Task: estimate the HSE06 result for AlInPAs [I212121, No. 24].
Answer: theoretical widest gap near the Fermi level 2.027 eV and theoretical gap between filled and empty levels 2.027 eV

Q: What does HSE12 give for a Se dopant on a S site (site 2 of 2) in Ag2Rb2GeS4 [C2/c, No. 15] (site fraction 1/16)?
A: The theoretical widest gap near the Fermi level is 3.372 eV and the theoretical gap between filled and empty levels is 3.372 eV.

Q: What does evGW@r2SCAN give for an In dopant on an Al site (6-fold site) in Al4Bi2O9 [Pbam, No. 55] (site fraction 1/8)?
A: The theoretical widest gap near the Fermi level is 5.122 eV and the theoretical gap between filled and empty levels is 5.122 eV.

Q: What does HSE06 give for a neutral Ga-on-In antisite (site 2 of 3) in Ga2In3N5 [R3m, No. 160] (supercell size: 30 atoms)?
A: The theoretical widest gap near the Fermi level is 1.088 eV and the theoretical gap between filled and empty levels is 1.088 eV.

Task: estimate the GW (G0W0@r2SCAN) result for a P dopant on an O site (3-fold site) in MgCaAsO4F [C2/c, No. 15] (doped with 12.5% phosphorus) (remark: doubtful).
Answer: theoretical widest gap near the Fermi level 2.424 eV

Task: estimate the GGA-PBEsol result for a neutral Al-on-Ga antisite (site 3 of 4) in Al4Ga4P7As [R3m, No. 160] (supercell size: 48 atoms).
Answer: theoretical widest gap near the Fermi level 0.982 eV and theoretical gap between filled and empty levels 0.982 eV

Q: What does HSE06 give for a neutral Rb-on-K antisite in K2RbH2F [I4/mmm, No. 139] (supercell size: 30 atoms)?
A: The theoretical widest gap near the Fermi level is 4.842 eV and the theoretical gap between filled and empty levels is 4.842 eV.

Q: What does HSE06 give for a B dopant on a Si site in ZnAg2SiS4 [Pmn21, No. 31] (site fraction 1/4)?
A: The theoretical widest gap near the Fermi level is 2.408 eV and the theoretical gap between filled and empty levels is 0.000 eV.
Experimentally, undoped ZnAg2SiS4 (monoclinic, Pc) has a band gap of 3.28 eV (direct).

Task: estimate the r²SCAN result for Si3Ge2Sn [Cm, No. 8].
Answer: theoretical widest gap near the Fermi level 0.396 eV and theoretical gap between filled and empty levels 0.396 eV

Q: What does r²SCAN give for a neutral Cd monovacancy (site 5 of 5) in Cd5Mg2STe6 [Cm, No. 8] (supercell size: 28 atoms) (remark: doubtful: the moment doesn't fit the electron count, so bands are partly filled on this k-mesh)?
A: The theoretical widest gap near the Fermi level is 1.167 eV and the theoretical gap between filled and empty levels is 0.000 eV.

Task: estimate the HISS result for GaAlO3 [Cm].
Answer: theoretical widest gap near the Fermi level 5.932 eV and theoretical gap between filled and empty levels 5.932 eV
Experimentally, GaAlO3 (alloy, R-3c) has a band gap of 6.45 eV (film, XPS energy-loss onset).

Q: What does r2SCAN0 give for a neutral Te monovacancy (next to 3 Hg and 1 Zn) in Zn3HgSTe3 [P3m1, No. 156] (supercell size: 32 atoms)?
A: The theoretical widest gap near the Fermi level is 1.307 eV and the theoretical gap between filled and empty levels is 1.307 eV.

Task: estimate the LDA result for a neutral native K interstitial in RhNaK2H6 [P-3m1, No. 164] (supercell size: 30 atoms).
Answer: theoretical widest gap near the Fermi level 2.647 eV and theoretical gap between filled and empty levels 0.000 eV

Task: estimate the HSE06 result for a Zn dopant on a Mn site in HMnOCl [Cmc21, No. 36] (site fraction 1/8).
Answer: theoretical widest gap near the Fermi level 4.202 eV, theoretical gap between filled and empty levels 4.202 eV, net spin moment of the cell 5 μB and largest spin moment on one atom 4.442 μB

Q: What does r²SCAN give for RuK2O2F4 [C2/m, No. 12]?
A: The theoretical widest gap near the Fermi level is 1.454 eV and the theoretical gap between filled and empty levels is 1.454 eV.

Q: What does PBE0 give for a neutral Zn monovacancy (site 2 of 3) in Zn6MgO7 [Imm2, No. 44] (supercell size: 28 atoms) (remark: doubtful: the moment doesn't fit the electron count, so bands are partly filled on this k-mesh)?
A: The theoretical widest gap near the Fermi level is 1.404 eV, the theoretical gap between filled and empty levels is 0.000 eV, the net spin moment of the cell is 1.5 μB and the largest spin moment on one atom is 0.406 μB.

Task: estimate the DSH result for TaAlBa2O6 [Fm-3m, No. 225].
Answer: theoretical widest gap near the Fermi level 6.405 eV and theoretical gap between filled and empty levels 6.405 eV

Task: estimate the DD-RSH-CAM result for Ta substituting for Al in WAlO4 [C2/m] (1 in 6).
Answer: theoretical widest gap near the Fermi level 2.010 eV and theoretical gap between filled and empty levels 0.249 eV

Q: What does HSE06 give for LaCrO4 [P21/c] (remark: doubtful)?
A: The theoretical widest gap near the Fermi level is 2.293 eV.

Q: What does HSE06 give for an Al dopant on a Mg site in Zn2MgS2Se [Imm2, No. 44] (site fraction 1/9)?
A: The theoretical widest gap near the Fermi level is 2.971 eV and the theoretical gap between filled and empty levels is 0.000 eV.

Q: What does HSE06+D3(BJ) give for I substituting for Se in Mo2S2SeTe [P-6m2] (1 in 6)?
A: The theoretical widest gap near the Fermi level is 0.214 eV, the net spin moment of the cell is 1 μB and the largest spin moment on one atom is 0.260 μB.

Task: estimate the HSE06 result for HgCd5Se4Te2 [Cm, No. 8].
Answer: theoretical widest gap near the Fermi level 0.945 eV and theoretical gap between filled and empty levels 0.945 eV

Task: estimate the SCAN0 result for a neutral Te monovacancy (site 4 of 7) in ScGeSb3Te7 [P3m1, No. 156] (supercell size: 36 atoms).
Answer: theoretical widest gap near the Fermi level 1.329 eV and theoretical gap between filled and empty levels 1.329 eV

Q: What does HSE06 give for a Cl dopant on an O site (site 1 of 3) in SnPbO3 [C2/c, No. 15] (site fraction 1/24)?
A: The theoretical widest gap near the Fermi level is 2.131 eV and the theoretical gap between filled and empty levels is 0.000 eV.
As measured, undoped SnPbO3 (Fd-3m) has a band gap of 2.8 eV (powder, UV-vis diffuse reflectance).

Task: estimate the HSE06 result for a neutral Ta-on-La antisite (site 2 of 2) in TaLa2KO6 [R3, No. 146] (supercell size: 30 atoms) (remark: doubtful: the moment doesn't fit the electron count, so bands are partly filled on this k-mesh).
Answer: theoretical widest gap near the Fermi level 3.396 eV, theoretical gap between filled and empty levels 0.000 eV, net spin moment of the cell 1 μB and largest spin moment on one atom 0.591 μB

Task: estimate the HSE06 result for Zn6SeTe5 [Cm, No. 8].
Answer: theoretical widest gap near the Fermi level 1.893 eV and theoretical gap between filled and empty levels 1.893 eV

Q: What does GGA-PBEsol give for a N dopant on a S site (next to 2 S) in TlKS3 [Cc, No. 9] (site fraction 1/18)?
A: The theoretical widest gap near the Fermi level is 0.455 eV and the theoretical gap between filled and empty levels is 0.455 eV.

Task: estimate the r²SCAN result for a S dopant on an As site (site 4 of 5) in Al6GaP2As5 [Imm2, No. 44] (site fraction 1/10).
Answer: theoretical widest gap near the Fermi level 1.413 eV and theoretical gap between filled and empty levels 0.000 eV

Q: What does TM give for a neutral Ba vacancy (6-fold site) in Ba2GeO4 [P21/m] (28-atom cell)?
A: The theoretical widest gap near the Fermi level is 3.433 eV and the theoretical gap between filled and empty levels is 3.433 eV.

Task: estimate the HSE06+D3(BJ) result for Sb2AsS2 [C2/m, No. 12].
Answer: theoretical widest gap near the Fermi level 0.632 eV and theoretical gap between filled and empty levels 0.632 eV

Task: estimate the r2SCAN+D3(BJ) result for a Si dopant on a P site in HgNaPO4 [Cmcm, No. 63] (site fraction 1/4).
Answer: theoretical widest gap near the Fermi level 1.912 eV and theoretical gap between filled and empty levels 0.000 eV

Task: estimate the r2SCAN+D3(BJ)-ATM result for a neutral O monovacancy in Cu2Sr5O8 [I4/mmm, No. 139] (supercell size: 45 atoms) (remark: doubtful: the moment doesn't fit the electron count, so bands are partly filled on this k-mesh).
Answer: theoretical widest gap near the Fermi level 0.518 eV and theoretical gap between filled and empty levels 0.000 eV